DFT results

According to HSE, WTeSe [Pm] has a calculated electronic band gap of 1.32 eV.
At the r²SCAN+U level, FeRaSi₂O₆ [P4/mmm] shows a volume per atom of 15.0 Å^3/atom.
At the r²SCAN level, MnKH₃ [Pm3̄m] shows a calculated minimum direct band gap of 2.32 eV.
At the HSE level, Dion–Jacobson Ta₂LaRbO₇ shows a volume per atom of 15.4 Å^3/atom.
At the r²SCANh level, Mg3Zn2As2Te2 [P-4m2] shows a net spin moment of 0.00 Bohr magnetons per atom.
At the r²SCAN level, AgMg₂LiC₆ [P1̄] shows a net spin moment of 0.00 Bohr magnetons per atom.
At the r²SCAN level, AlScCu₂S₄ [I4̄] shows a crystal density of 3.47 g/cm3 and a cohesive energy (E_coh) of 4.55 eV per atom.
At the HSE level, Ag₂Rb₂SiTe₄ [P2/c] shows a calculated electronic band gap of 2.05 eV.
At the GGA-PBEsol level, CsEuCl3 [Pm-3m] shows a ΔE(f → empty bands) in the Hubbard-I limit of 2.8 eV.
At the HSE06+D3 level, BaI2 [P-62m] shows a volume per atom of 39.6 Å^3/atom. As measured, BaI2 (Pnma) has a volume of 42.18 Å³/atom (diffraction).
According to GGA-PBE, Y₃Li₆Si₅ [Immm] has a volume per atom of 17.5 Å^3/atom.
According to r²SCAN, Ba₂LiNaF₆ [P2₁/c] has a formation energy per atom of -3.70 eV per atom.